Task: estimate the r²SCAN+rVV10 result for K4SrU3O12 (space group Im-3m).
Answer: density 5.86 g/cm³, energy above competing phases -6 meV/atom and cohesive energy 5.96 eV/atom

Q: What does r2SCAN meta-GGA give for Mn2 Os1 (space group I4/mmm, no. 139)?
A: The energy of formation is -0.08 eV per atom.

Task: estimate the r2SCAN meta-GGA result for Cu1 K3 Mn2 Te4 (space group Cm, no. 8).
Answer: density 3.95 g/cm³, energy above competing phases 93 meV/atom and cohesive energy 3.02 eV/atom

Q: What does r²SCAN+rVV10 give for KLiBeTe2 (space group I-4m2)?
A: The energy of formation is -0.89 eV per atom.

Task: estimate the r2SCAN meta-GGA result for thortveitite-type Mn₂As₂O₇.
Answer: density 4.45 g/cm³, energy above competing phases 30 meV/atom and cohesive energy 4.56 eV/atom

Task: estimate the r2SCAN meta-GGA result for Sr3YTi2O8 (space group P4mm).
Answer: density 5.12 g/cm³, energy above competing phases 62 meV/atom, cohesive energy 6.31 eV/atom and states at Fermi level 0.24 per eV per atom

Task: estimate the HSE06 hybrid DFT result for Cs2Pb(SeO3)2 (space group R-3m).
Answer: energy of formation -1.25 eV per atom

Q: What does DFT (PBE) give for F6 Ir1 (space group Im3̄m, no. 229)?
A: The volume is 22.4 Å³ per atom.
Experiment gives F6 Ir1 (Pnma) a volume of 14.22 Å³/atom (diffraction).